Calculated properties

With r²SCAN, we obtain for CaCd2O4Rb2 (C2/m, #12) a volume per atom of 18.8 Å3/atom. With r²SCAN, we obtain for AsCr6Ga (R-3, #148) a volume per atom of 14.5 Å3/atom. Calculations on Ag2CuF6 (P21/c) with r²SCAN+U yield a volume per atom of 13.7 Å3/atom. Calculations on AgLi3N4O12 (R32, #155) with r²SCAN yield a volume per atom of 10.4 Å3/atom. Calculations on AuDyIn (P-62m, #189) with r²SCAN yield a volume per atom of 22.6 Å3/atom. In the lab, it shows a volume of 22.18 Å³/atom (diffraction). With r²SCAN, we obtain for InMg2Rh4Ti (P4/mmm, #123) a volume per atom of 15.0 Å3/atom. With r²SCAN+U+rVV10, we obtain for Ca3I8V (R-3m, #166) a volume per atom of 38.5 Å3/atom. With r²SCAN, we obtain for CuNi (Pmmn, #59) a volume per atom of 10.9 Å3/atom. With r²SCAN, we obtain for BiIn2Y5 (I4/mcm, #140) a volume per atom of 29.2 Å3/atom. With r²SCAN+rVV10, we obtain for AgFeSb6 (C2/m, #12) a volume per atom of 25.7 Å3/atom. Calculations on Ac3Ga5InO14 (P321, #150) with r²SCAN yield a volume per atom of 14.1 Å3/atom. Calculations on Mo6NbV (P4/mmm, #123) with r²SCAN yield a volume per atom of 15.6 Å3/atom. With r²SCAN+rVV10, we obtain for IRa2Sb (R-3m, #166) a volume per atom of 49.2 Å3/atom. Calculations on K2NiSnO4 (C2) with r²SCAN+U yield a volume per atom of 16.1 Å3/atom. Calculations on AuBaF4 (I4/mcm, #140) with r²SCAN yield a volume per atom of 18.1 Å3/atom. With r²SCAN+rVV10, we obtain for La5Bi4S (Immm) a volume per atom of 34.1 Å3/atom. With r²SCAN, we obtain for Hf3NbZn8 (R3m) a volume per atom of 15.8 Å3/atom. Calculations on La4Te7 (P-42m, #111) with r²SCAN+rVV10 yield a volume per atom of 33.6 Å3/atom. With r²SCAN+rVV10, we obtain for Se3SnTi (P2_1/m, #11) a volume per atom of 24.4 Å3/atom. Calculations on TiPt5 (Cmmm) with r²SCAN yield a volume per atom of 15.2 Å3/atom. Calculations on BiNi5Y12 (Immm, #71) with r²SCAN yield a volume per atom of 25.2 Å3/atom. With r²SCAN+rVV10, we obtain for C15H15AsMoO3Si (P-1, #2) a volume per atom of 10.7 Å3/atom. With r²SCAN+U, we obtain for As4Cu3F6O6 (I23, #197) a volume per atom of 13.5 Å3/atom. Calculations on Sc6PS3 (P21/m) with r²SCAN yield a volume per atom of 19.3 Å3/atom.